Computed values

DD-RSH-CAM gives SrB2S4 in R-3, #148 a calculated smallest direct gap of 4.708 eV.

r2SCANh gives ordered Cd0.75Hg0.25Se in Pmm2, #25 a calculated smallest direct gap of 1.054 eV.

DFT-HSE06 predicts that BiNbO4 in P-1, #2 (ε_biax = +0.5% in the (010) plane) has a calculated smallest direct gap of 3.881 eV. In the lab, unstrained BiNbO4 (P-1) shows a band gap of 3.36 eV (powder, diffuse reflectance).

evGW0@r2SCAN predicts that ordered In0.6Ga0.4As0.4Sb0.6 in C2, #5 (using the In3Ga2P2Sb3 cell parameters) has a calculated smallest direct gap of 0.900 eV.

HSE06@PBE gives BaSrNH in Cm, #8 (ε_biax = -2% in the (010) plane) a calculated smallest direct gap of 2.871 eV.

MGGAC predicts that GeH3Cl in Cmc21 (at 3 GPa) has a calculated smallest direct gap of 5.887 eV.

HSE06+D3(BJ) gives C6H4ClNO in P21, #4 (at a pressure of 1 GPa) a calculated smallest direct gap of 2.595 eV.

WC gives SnZrO3 in Amm2, #38 a calculated smallest direct gap of 2.381 eV.

DFT (LDA) predicts that YScAl4N6 in Pm, #6 (+2.4% axial strain along [001] at fixed cross-section) has a calculated smallest direct gap of 1.203 eV.

HISS predicts that C13H10N4O5 in C2, #5 (ε_biax = +3% in the (010) plane, all other strains zero) has a calculated smallest direct gap of 3.552 eV.

DFT-HSE06 predicts that NaHCl2 in Pnnm (+4.5% uniaxial strain along [010], other dimensions held) has a calculated smallest direct gap of 6.739 eV, a harmonic average of the effective mass of holes over crystal directions of 1.566 mₑ, a strain energy of 3.146 meV per atom and an axial stress under uniaxial loading (tensile positive) of 1.040 GPa.

r2SCAN0 gives ordered Ge0.5Si0.5O2 in I41md, #109 (ε_biax = +3% in the (001) plane) a calculated smallest direct gap of 6.216 eV.

DD-RSH-CAM gives C10Br8N2 in P21/c (at 1 GPa) a calculated smallest direct gap of 4.574 eV.

DFT-HSE06 predicts that InGaPAs in Pmm2 (+0.8% biaxial strain in the (001) plane) has a calculated smallest direct gap of 1.094 eV, a strain energy of 0.998 meV per atom and an average in-plane stress (σxx + σyy)/2 (tensile > 0) of 0.900 GPa.

DFT-PBEsol predicts that SrW2O6 in C2/m, #12 has a calculated smallest direct gap of 1.272 eV.

DFT-HSE06 predicts that ScAlTa2O8 in P2, #3 (using the LuAlTa2O8 cell parameters) has a calculated smallest direct gap of 5.277 eV and a median ħω of optical transitions of 9.695 eV.